Pb2ZrSnO6 (lead zirconium tin oxide) [P4/mmm]
functional: HSE06@PBE
calculated direct gap E_g,dir: 3.573 eV

AgHgN [P-6m2]
functional: revPBE+D3(BJ)+SOC
density of electronic states g(E) within roughly 0.2 eV on either side of the Fermi level: 0.121 states/eV per atom

intermetallic CaAg [Cmcm]
functional: PBEsol
formation energy: -0.28 eV/atom
lab value: formation enthalpy -56 kJ/mol (alpha-TlI type, solution calorimetry)

B2 CoSi, (111) in-plane biaxial strain of +1.2%
functional: LDA
density of electronic states g(E) within roughly 0.2 eV on either side of the Fermi level: 0.877 states/eV per atom
average Fermi velocity: 2.490 10⁵ m/s
electron spin polarization in an energy window around E_F: -53.60 %
maximum local spin moment: 0.472 μ_B
E_strain: 2.929 meV per atom
⟨σ_∥⟩ (tension positive): 3.756 GPa

SiGe [Amm2], (100) in-plane biaxial strain of +2.4%, no out-of-plane cell relaxation
functional: PET-MAD-S 1.6 (machine-learned potential)
E_strain: 14.23 meV per atom
⟨σ_∥⟩ (tension positive): 4.165 GPa

InGaSeTe [R3m], +1.2% biaxial strain in the (0001) plane
functional: PBEsol+D3
remark: doubtful: the gap is so narrow that the bands may be crossed or inverted
calculated E_g: 0.13 eV

delafossite RhCuO2
functional: PBE
average volume per atom: 12.3 Å³ per atom
lab value: volume 11.71 Å³/atom (diffraction)

SnSiO4 [P21]
functional: LDA
calculated direct gap E_g,dir: 3.037 eV

Na4CuPdF8 (sodium copper palladium fluoride) [P-1]
functional: r2SCAN
maximum local spin moment: 0.763 μ_B

In7PAs6 [R3]
functional: PBEsol+D3(BJ)
remark: doubtful: it includes the strain energy of another functional's geometry
formation energy: -0.12 eV/atom

intermetallic PdNi5 [R32], magnetic ordering: ferromagnetic
functional: PBEsol
remark: doubtful: the average over energy may be far from the value at the Fermi level itself, and can even change the other way
density of electronic states g(E) within roughly 0.4 eV on either side of the Fermi level: 1.655 states/eV per atom

Sn5Ge3C2 [Cm]
functional: PBE
remark: doubtful
density of electronic states g(E) within roughly 0.2 eV on either side of the Fermi level: 0.118 states/eV per atom

tetragonal GeO2, (001) in-plane biaxial strain of -0.5%
functional: AM05
average volume per atom: 9.6 Å³ per atom
lab value: unstrained GeO2 (P42/mnm): volume 9.26 Å³/atom (diffraction)

cubic AlSb
functional: PBE
remark: doubtful
orientationally averaged electronic relative permittivity ε_r,∞: 12.07
direction-averaged n(0): 3.474
lab value: electronic permittivity 9.88 (zincblende, 300 K), refractive index 3.4 (approximate)

Co2SiO4 [P21/c]
functional: PBE+U
unit-cell parameter a: 6.058 angstrom
length of lattice vector b: 4.822 angstrom
lattice constant c: 10.37 angstrom
interaxial angle β in the conventional cell: 90.40 °

intermetallic Hf5Nb3 [Pm], under 5 GPa pressure
functional: LDA
unit-cell parameter a: 5.357 angstrom
length of lattice vector b: 2.871 angstrom
lattice constant c: 9.765 angstrom
crystallographic density D_x: 12.95 g/cm^3
mean nearest-neighbor separation: 2.761 angstrom
shortest center-to-vertex distance in the Hf coordination polyhedron: 2.724 angstrom

MoFeB2 (molybdenum iron boride) [Pmc21], in the unit cell of CrFeB2
functional: RPBE
density of electronic states g(E) within roughly 0.2 eV on either side of the Fermi level: 0.568 states/eV per atom
electron spin polarization in an energy window around E_F: -36.10 %
maximum local spin moment: 1.304 μ_B

AuGaAl2Sb4 (gold gallium aluminum antimonide) [Cm]
functional: PBE
formation energy: -0.06 eV/atom

MgZn3O4 (magnesium zinc oxide) [P3m1], (0001) in-plane biaxial strain of -0.5%
functional: r2SCAN
E_strain: 0.355 meV per atom
⟨σ_∥⟩ (tension positive): -0.975 GPa

BaMnSb2 (barium manganese antimonide) [I4/mmm], (001) in-plane biaxial strain of +1%
functional: PBE+U
maximum local spin moment: 4.395 μ_B
lab value: BaMnSb2 (I4/mmm): ordered moment 3.95 μB (for Mn, at 4 K, by neutron diffraction, on a single crystal)

HfZr2N3 (hafnium zirconium nitride) [P-3m1], under uniaxial strain of +0.5% in the [11-20] direction
functional: r2SCAN
average Poisson strain: -0.102 %

Nb2VN3 (niobium vanadium nitride) [P-6m2], (0001) in-plane biaxial strain of +2.4%
functional: r2SCAN
average volume per atom: 10.6 Å³ per atom

CaZn2Si2 [P4/nmm]
functional: PBEsol
average volume per atom: 17.6 Å³ per atom

Al2Ga2P3Sb [Pm]
functional: GW (G₀W₀@PBE)
calculated direct gap E_g,dir: 1.223 eV